First-principles data

monoclinic GeO$_{2}$ (C2/c, #15) by HSE06 → computed minimum direct energy gap 5.35 eV, D$_{calc}$ 4.33 g/cm^3, energy relative to competing phases 47 meV per atom; vs measured: GeO2 (phase not stated): density 4.28 g/cm³; GeO2 (rutile, P42/mnm): band gap 4.68 eV (10 K, optical absorption)
orthorhombic Cu$_{2}$Mg$_{2}$(SO$_{4}$)$_{3}$ (Pbcn, #60) by HSE06 → computed minimum direct energy gap 4.30 eV
orthorhombic SrPtO$_{3}$ (Pnma, #62) by HSE06 → computed minimum direct energy gap 3.75 eV
cubic BaIn$_{2}$O$_{4}$ (Fd$\bar{3}$m, #227) by HSE06 → computed minimum direct energy gap 3.28 eV, D$_{calc}$ 6.40 g/cm^3, energy relative to competing phases 51 meV per atom; vs measured: BaIn2O4 (monoclinic, P21/c): band gap 2.8 eV (powder, diffuse reflectance)
orthorhombic K$_{2}$SiO$_{3}$ (Cmce, #64) by HSE06 → computed minimum direct energy gap 6.09 eV
Si7C3O2N4 (Cmc21) by HSE06 → computed minimum direct energy gap 5.19 eV
rhombohedral Si$_{2}$ON$_{2}$ (R$\bar{3}$m, #166) by HSE06 → computed minimum direct energy gap 5.51 eV
orthorhombic BiF$_{5}$ (Cmc2$_{1}$, #36) by HSE06+D3 → computed minimum direct energy gap 3.11 eV, computed E$_{gap}$ with SO coupling 3.14 eV, D$_{calc}$ 5.25 g/cm^3, energy relative to competing phases 114 meV per atom; vs measured: BiF5 (tetragonal, I4/m): density 5.4 g/cm³
tetragonal Rb$_{2}$LiPtF$_{5}$ (P4/mmm, #123) by HSE06 → computed minimum direct energy gap 4.56 eV
tetragonal SrCu$_{2}$SiSe$_{4}$ (I$\bar{4}$2m, #121) by HSE06 → computed minimum direct energy gap 1.70 eV
tetragonal Bi$_{2}$Sn$_{2}$O$_{7}$ (P4$_{1}$2$_{1}$2, #92) by HSE06 → computed minimum direct energy gap 3.81 eV, computed E$_{gap}$ with SO coupling 3.31 eV; vs measured: Bi2Sn2O7 (phase not stated): optical gap 2.79 eV (powder, direct-transition Tauc plot, UV-vis diffuse reflectance)
tetragonal Hf$_{3}$SiO$_{8}$ (I$\bar{4}$2m, #121) by HSE06 → computed minimum direct energy gap 6.57 eV
monoclinic ordered CsSn$_{0.25}$Ge$_{0.25}$Si$_{0.5}$ (C2/c, #15) by HSE06 → computed minimum direct energy gap 1.42 eV, computed E$_{gap}$ with SO coupling 1.40 eV
orthorhombic YMgAlGeO$_{6}$ (Ibca, #73) by HSE06 → computed minimum direct energy gap 5.40 eV, computed E$_{gap}$ with SO coupling 5.40 eV
trigonal SrLuMgGa$_{2}$Se$_{6}$F (P312, #149) by HSE06 → computed minimum direct energy gap 3.08 eV
rhombohedral Ag$_{2}$TiTeO$_{6}$ (R3, #146) by HSE06 → computed minimum direct energy gap 2.48 eV